First-principles data

formula  space group  functional  remark  result  expt.
orthorhombic osmium oxytetrafluoride (OsOF4)  P2_12_12_1  r²SCAN+rVV10 with independent particles and HSE06's gap  -  optical absorption coefficient α at 589 nm 0.00 per μm  -
monoclinic antimony telluride iodide (SbTeI)  C2/m  r²SCAN+rVV10 with independent particles and G0W0's gap, where absorption reaches 1 per μm  by direct transitions alone, 0.45 eV above the indirect gap  photon energy at which the absorption coefficient reaches 1 μm⁻¹ 1.84 eV  -
La2EuAl2O7  I4/mmm  LDA  -  1/α at 30.4 nm (TDDFT) 19.8 nm; 1/α at 58.4 nm (TDDFT) 8.1 nm; reflectivity at 30.4 nm (TDDFT) 1.96 %; reflectivity at 58.4 nm (TDDFT) 7.3 %  -
rhombohedral NaLi3Zn2Cl8 (sodium lithium zinc chloride)  R-3m  r²SCAN+rVV10  -  static relative permittivity 7.6  -
tetragonal Ti2Mn3NiC (titanium manganese nickel carbide)  P4/mmm  r²SCAN  -  largest atom-resolved magnetic moment 2.45 μ_B; saturation magnetisation μ_0M_s 0.68 T; magnitude of the spin polarization at the Fermi level 58 %; E(lowest non-FM order) − E(FM) 21 meV per magnetic atom  -
tetragonal KGaHF3  P4bm  r²SCAN+rVV10  -  ΔE_f -2.33 eV/atom  -
Li2S  P42/mnm  r²SCAN+rVV10  -  average volume per atom 17.9 A^3/atom  Li2S (Fm-3m): volume 15.62 Å³/atom (diffraction)
orthorhombic Ga3BO6  Pnma  r²SCAN  -  CBM effective mass 0.34 m_e  -
1T-niobium(IV) sulfide  -  r²SCAN  -  net magnetic moment μ 0.00 μB per atom  -
rhombohedral MgFeO3 (magnesium iron oxide)  R3  r²SCAN+U  -  crystallographic density D_x 4.34 g/cm^3; E_hull (compound itself excluded from the hull) 107 meV/atom  -
rhombohedral RbAcO2 (rubidium actinium oxide)  R-3m  r²SCAN  -  CBM effective mass 0.40 m_e  -
monoclinic MgTaO2N  Cc  r²SCAN+rVV10  -  ΔE_f -2.47 eV/atom  -
tetragonal Cs2ZnO2 (cesium zinc oxide)  I4/mmm  r²SCAN  -  crystallographic density D_x 4.50 g/cm^3; E_hull (compound itself excluded from the hull) 31 meV/atom; crystal binding energy relative to isolated atoms 3.11 eV/atom  -
cubic LiSbSe2  Fd-3m  HSE06  -  calculated smallest direct band-gap energy E_g,dir 1.77 eV  -
trigonal Li2Ge3SiTe5  P3m1  r²SCAN+rVV10  -  net magnetic moment μ 0.00 μB per atom  -
orthorhombic Hg2GeO4  Fddd  r²SCAN with independent particles and HSE06's gap, at 589 nm  -  birefringence Δn at 589 nm for a photon energy below the direct gap 0.178; refractive index at 589 nm (for photon energies below the direct gap) 2.16  -
rhombohedral TlLaSe2 (thallium lanthanum selenide)  R-3m  HSE06  -  calculated smallest direct band-gap energy E_g,dir 2.72 eV  -
AgSrTeF  P4/nmm  r²SCAN+rVV10  -  average volume per atom 22.3 A^3/atom  -
trigonal Ba2CaI3Cl3  P31m  r²SCAN+rVV10  -  net magnetic moment μ 0.00 μB per atom  -
tetragonal Lu(BF4)F2  P-42m  r²SCAN  -  crystallographic density D_x 4.53 g/cm^3; E_hull (compound itself excluded from the hull) 60 meV/atom; crystal binding energy relative to isolated atoms 5.63 eV/atom  -
hexagonal LiCaSi (lithium calcium silicide)  P-6m2  r²SCAN+rVV10  -  ΔE_f -0.38 eV/atom  -
hexagonal Pt2HfAl intermetallic  P6_3/mmc  PBEsol  -  intrinsic resistivity at 300 K 21.2 μΩ-cm  -
orthorhombic KPt4P2 (potassium platinum phosphide)  Cmmm  r²SCAN  -  ΔE_f -0.55 eV/atom  -
BiAl(BO3)2  C2  HSE06  -  net magnetic moment μ 0.00 μB per atom  -